C1 La6 N2 O3 (space group C2/m) / DFT (r2SCAN) / EFG tensor eigenvalue V_zz for C -0.11 ×10²¹ V/m² / C quadrupolar asymmetry parameter η_Q 0.30 / EFG tensor eigenvalue V_zz for N 0.29 ×10²¹ V/m² / N quadrupolar asymmetry parameter η_Q 1 / magnitude of the N quadrupole coupling constant 0.144 MHz / highest ν_NQR(N) 0.144 MHz
Ba1 F6 K1 Rh1 (space group F-43m) / r2SCAN shifted to the HSE06 gap / absorption threshold for vertical transitions at α = 10 μm⁻¹ 8.05 eV / direct absorption coefficient at 589 nm 0.00 per μm / ideal solar conversion efficiency of a 0.5 micron thick PV cell without phonon-assisted absorption 0.0 %
FeTi6S12 (space group C2/m) / DFT (r2SCAN) / bulk modulus 54 GPa
RaPb2Se3 (space group Immm) / r2SCAN+rVV10 / VB1–VB2 splitting 0.40 eV
Ac1 Ag2 Cs3 F9 (space group P-3m1) / DFT (r2SCAN) / J_s 0.038 T / spin polarisation P(E_F) -100 %
C5H12ClGaO (space group P21/c) / r2SCAN+rVV10 / shortest H–C bond length 1.09 angstrom / shortest C–O bond length 1.46 angstrom / shortest Ga–O bond length 1.91 angstrom / shortest Ga–Cl bond length 2.20 angstrom
palladium diantimonide (PdSb2) (space group Pnnm) / DFT (r2SCAN) / EFG tensor eigenvalue V_zz for Pd -0.21 ×10²¹ V/m² / Pd quadrupolar asymmetry parameter η_Q 0.73 / magnitude of the Pd quadrupole coupling constant 3.39 MHz / highest ν_NQR(Pd) 0.938 MHz / EFG tensor eigenvalue V_zz for Sb 7.12 ×10²¹ V/m² / Sb quadrupolar asymmetry parameter η_Q 0.03
C12H16O2 (space group P-1) / r2SCAN+rVV10 / volume 7.9 Å³ per atom
Cs3 O10 P1 U2 (space group C2/c) / DFT (r2SCAN) / CBM effective mass 46.00 m₀
H7 Hf2 Yb1 (space group I4mm) / DFT (r2SCAN) / Re(ε) at 633 nm 0.35 / imaginary relative permittivity (2nk) at 633 nm 11
Ag3 Sr5 (space group I4/mcm) / DFT (r2SCAN) / average volume of strontium atoms by Bader partitioning 26.6 Å^3 / average volume of silver atoms by Bader partitioning 49.9 Å^3
ZrSn(BO3)2 (space group R-3) / DFT (r2SCAN) / electron mass m* in the basal (ab) plane 1.5 m₀ / electron effective mass along [001] 1.4 m₀
Ni3Zn (space group Pmmn) / DFT (r2SCAN) / ρλ along the worst axis 10.4 ×10⁻¹⁶ Ω m² / spin polarization of the current 63 %
LiMn2GeO6 (space group P1) / hybrid DFT (HSE06) / computed min. direct gap 2.24 eV
As2 Gd1 K2 O8 Rb1 (space group P-3m1) / DFT (r2SCAN) / conduction-band density-of-states effective mass 0.84 m₀ / effective density of states in the conduction band at 300 K 1.9e+19 cm⁻³ / energy distance to the next-lowest conduction band with the same spin orientation 1.07 eV / energy distance to the bottom of the conduction band of opposite spin 0.10 eV / m_h* 5.3 m₀ / DOS effective mass m*_DOS (holes) 3.8 m₀
Cs2 O12 Pu3 Y1 (space group C2/m) / DFT (r2SCAN) / shortest Pu–O bond length 1.89 angstrom / shortest Y–O bond length 2.22 angstrom / shortest Cs–O bond length 3.36 angstrom
Al4 Ge1 Pd1 (space group I41/amd) / DFT (r2SCAN) / palladium 4d occupation number per atom 9.3 / occupied Pd 4d band centre relative to E_F -5.00 eV / aluminum 3p occupation number per atom 1.9 / occupied Al 3p band centre relative to E_F -4.27 eV / germanium 4s occupation number per atom 1.2 / occupied Ge 4s band centre relative to E_F -9.57 eV
Ir3 Y2 Zr1 (space group P-3m1) / DFT (r2SCAN) / colour parameter L* 72 / a* coordinate in CIELAB color space 5 / CIE b* 8 / C*_ab 10
Dy1 Li3 Pm2 S6 (space group C2/m) / DFT (r2SCAN) / electron effective mass along b 0.45 m₀ / electron effective mass along a 0.45 m₀ / m_e* (⊥ ab) 0.54 m₀
sodalite-type Ca4Al6O12Te / GW (G₀W₀@r2SCAN) / computed electronic band gap 5.49 eV
O6 Pd3 Sr1 (space group Cmmm) / DFT (r2SCAN) / modulus of elasticity in shear 63.6 GPa / Young's modulus of elasticity 170 GPa / Poisson ratio 0.34 / D_calc 6.89 g/cm3 / bulk modulus B 173 GPa / elastic anisotropy index Aᵁ 0.86
RbNaSb2O4 (space group C2) / DFT (r2SCAN) / shortest Sb–O bond length 1.97 angstrom / shortest Na–O bond length 2.34 angstrom / shortest Rb–O bond length 2.73 angstrom
Ba2 Cu2 Pu1 S5 (space group C2/m) / r2SCAN shifted to the HSE06 gap / computed energy difference ΔE (absorption onset minus band gap) 0.51 eV / absorption threshold for vertical transitions at α = 10 μm⁻¹ 1.47 eV / direct absorption coefficient at 589 nm 16 per μm / ideal solar conversion efficiency of a 0.5 micron thick PV cell without phonon-assisted absorption 16.2 %
C8H24Br2N4 (space group P21/c) / r2SCAN+rVV10 / volume 8.7 Å³ per atom; vs lab value: volume = 9.16 Å³/atom (100 K, diffraction)